Simulation summary

Task: estimate the DFT-PBEsol result for Cu2BiInSe4 [I-42m].
Answer: mean atomic volume 26 Å³/atom

Q: What does MACE-MPA-0 (machine-learned potential) give for MnIr2Sn [Fm-3m]?
A: The mean atomic volume is 16 Å³/atom.

Task: estimate the PET-OMAD-S+D3(BJ) (machine-learned potential) result for Kr [Fm-3m].
Answer: mean atomic volume 138 Å³/atom

Measurements on LaScO3 (Pnma) find a volume of 13.31 Å³/atom (diffraction).
Task: estimate the DFT-PBEsol result for LaScO3 [P3m1].
Answer: mean atomic volume 14 Å³/atom

When unstrained K4CdCl6 (R-3c) is measured, the volume is 28.19 Å³/atom (diffraction).
Q: What does DFT (r2SCAN) give for tetrapotassium cadmium hexachloride [R-3c] ((0001) biaxial strain, ε = +1.5%)?
A: The mean atomic volume is 29 Å³/atom.

Task: estimate the EAM (force field) result for Co2Pt2Ni [Imm2].
Answer: mean atomic volume 12 Å³/atom

Task: estimate the hybrid DFT (HSE06) result for Cs2YbBrCl3 [C2/m].
Answer: mean atomic volume 38 Å³/atom

Q: What does mBEEF give for B2 PtAl [Pm-3m]?
A: The mean atomic volume is 14 Å³/atom.